First-principles data

GFN1-xTB (tight binding) gives MnP-type nickel monosilicide (remark: doubtful: it relaxed to a cell whose proportions differ from the given one's by over 8%) a volume of 13.9 Å³/atom. Measurements on it find a volume of 12.10 Å³/atom (diffraction).

r2SCAN+SOC gives niobium mononitride (NbN) in Fm-3m, cubic an elastic constant C44 of 74.34 GPa, a Poisson's ratio (Hill average) of 0.327, a longitudinal speed of sound in a polycrystal of 7.733 km/s, a transverse speed of sound in a polycrystal of 3.925 km/s and an elastic Debye temperature of 593.9 K. In experiments on it, the C44 is 117 GPa (295 K, neutron scattering), the Poisson's ratio is 0.26 (sound velocity) and the Debye temperature is 363 K (calorimetric, heat capacity). In experiments on NbN (hexagonal epsilon-NbN, P63/mmc), the longitudinal speed of sound is 8.77 km/s (ceramic, 300 K, ultrasonic interferometry) and the transverse speed of sound is 4.91 km/s (ceramic, 300 K, ultrasonic interferometry).

GGA-PBEsol gives Ru2GeSi in Pmn21, orthorhombic (using the Ni2GeSi cell parameters) a mean distance to the nearest neighbour of 2.356 Å and a mean distance from the Ru site to its 10 nearest neighbours of 2.514 Å.

GGA-PBEsol gives double perovskite Cs2NaBiF6 a volume of 19.1 Å³/atom. As measured, it has a volume of 19.40 Å³/atom (diffraction).

r2SCAN+rVV10 predicts that CoRuAl2 in P4/mmm, tetragonal has a formation energy of -0.61 eV/atom.

MACE-MPA-0 (machine-learned potential) gives BaPd2PSb in P4mm, tetragonal a shear modulus (Hill average) of 21.88 GPa, a Young's modulus (Hill average) of 57.16 GPa, an elastic constant C11 of 108.7 GPa, an elastic constant C12 of 22.04 GPa, an elastic constant C13 of 42.50 GPa and an elastic constant C33 of 45.59 GPa.

r²SCAN gives Ba6VMn3O14 in Amm2, orthorhombic a largest spin moment on one atom of 3.370 μB.

HSEsol predicts that manganese chromite (MnCr2O4) in I41md, tetragonal ((100) biaxial strain, ε∥ = +3%, ε⊥ = 0) has a theoretical band gap of 3.81 eV. As measured, unstrained MnCr2O4 (Fd-3m) has a band gap of 2.5 eV (single crystal, 10 K, optical conductivity onset from reflectivity).

GGA-PBE gives Ni5AuSn2 in Amm2, orthorhombic a density of states within about 0.2 eV of the Fermi level of 0.669 states/eV per atom.

PW91 predicts that BaPdZnAs2 in C2/m (+0.8% biaxial strain in the (001) plane) has a density of states within about 0.2 eV of the Fermi level of 0.468 states/eV per atom.

LDA predicts that CoZrH3 in Cmcm, orthorhombic (AFM, alternating (001) planes) (remark: doubtful: it includes the strain energy of another functional's geometry) has an energy relative to the ferromagnetic start of -0.93 meV per Co atom.

GGA-PBE gives Al2AsSb in R3m, rhombohedral (ε_biax = -2% in the (11-20) plane) a lowest optical phonon at the zone centre (negative if imaginary) of 54.96 cm⁻¹.